NaY3S3TeSe (space group P-6) was studied in DFT (PBEsol), where its density equals 2.925 g/cm³, its mean distance to the nearest neighbour equals 2.618 Å, its lattice constant a equals 9.541 Å, its lattice constant c equals 4.267 Å and its mean distance from the Na site to its 3 nearest neighbours equals 2.592 Å.
EuH2 (space group Fm-3m) was studied in PBE+U, where its largest spin moment on one atom equals 6.838 μB.
Within DFT (PBEsol), HfZrO4 (space group P21/c) (-1.5% biaxial strain in the (001) plane) is found to have an energy relative to the unstrained cell of 6.372 meV/atom and a mean in-plane stress, positive in tension of -5.310 GPa.
corundum-type Mg4Ta2O9 (+1.5% isotropic strain within the (11-20) plane) was studied in DFT (PBEsol), where its energy relative to the unstrained cell equals 3.776 meV/atom and its mean in-plane stress, positive in tension equals 4.125 GPa.
Within DFT (PBEsol), ZrNbC2 (zirconium niobium carbide) (space group R-3m) is found to have a volume of 12 Å³/atom.
Experiment gives NbAl3 (I4/mmm) a = 3.841, c = 8.609 Å (D0_22). Experiment gives NbAl3 (DO22, I4/mmm) a density of 4.5 g/cm³ (approximate). D022 NbAl3 (space group I4/mmm) was studied in DFT-LDA, where its density equals 4.714 g/cm³, its mean distance to the nearest neighbour equals 2.682 Å, its lattice constant a equals 3.794 Å, its lattice constant c equals 8.510 Å and its mean distance from the Nb site to its 12 nearest neighbours equals 2.794 Å.
As measured, Ga2AlN3 (alloy, P63mc) has a band gap of 4.09 eV (film, photoluminescence peak). Ga2AlN3 (gallium aluminum nitride) (space group Cm) (ε_[100] = +3%, uniaxial) was studied in HSE06@PBE, where its calculated smallest direct gap equals 3.642 eV.
Within DFT (PBE), tetragonal Sr2MgWO6 (+2% isotropic strain within the (001) plane) is found to have a lowest optical phonon at the zone centre (negative if imaginary) of -67.09 cm⁻¹.
Within MACE-MPA-0+D3(BJ) (machine-learned potential), ordered ZnSn0.5Si0.5O3 (space group R3) is found to have an elastic constant C44 of 14.52 GPa and a Poisson's ratio (Hill average) of 0.388.
Measurements on unstrained Cu2MnSnS4 (I-42m) find an ordered moment of 4.28 μB (single crystal, for Mn, 2 K, single-crystal neutron diffraction). stannite Cu2MnSnS4 (space group I-42m) (+1.5% biaxial strain in the (001) plane) was studied in DFT (PBEsol), where its density of states within about 0.2 eV of the Fermi level equals 0.156 states/eV per atom, its spin polarisation near the Fermi level equals 20.37 %, its largest spin moment on one atom equals 3.910 μB, its energy relative to the unstrained cell equals 2.020 meV/atom and its mean in-plane stress, positive in tension equals 1.147 GPa.
Within PBE+D3(BJ), Na2Au2PbGe (sodium gold lead germanide) (space group Cm) (+1.5% isotropic strain within the (001) plane) is found to have a density of states within about 0.2 eV of the Fermi level of 0.279 states/eV per atom.
Within SevenNet-l3i5 (machine-learned potential), SnLa2TiO6 (tin lanthanum titanium oxide) (space group R-3) (remark: without LO-TO splitting) is found to have a highest zone-center phonon of 604 cm-1.
A 2D slab of ordered SnS0.5Se0.25Te0.25 (at the lattice parameters of Ge4S2SeTe) was studied in DFT (PBEsol), where its mean distance to the nearest neighbour equals 2.691 Å, its height between the outermost atoms equals 3.446 Å and its mean distance from the Sn site to its first shell of neighbours equals 2.735 Å.
Within SevenNet-0 (machine-learned potential), intermetallic CoRhAl (space group P3m1) is found to have a volume of 14 Å³/atom.
Within PET-MAD-S 1.6 (machine-learned potential), InGa5N6 (indium gallium nitride) (space group P3m1) is found to have a formation energy of -0.5 eV/atom.
As measured, ScN (Fm-3m) has a highest zone-centre phonon of 340.7 cm⁻¹ (film, spectroscopic ellipsometry). rock-salt ScN (space group Fm-3m) was studied in DFT-LDA (remark: without LO-TO splitting), where its highest zone-center phonon equals 317 cm-1.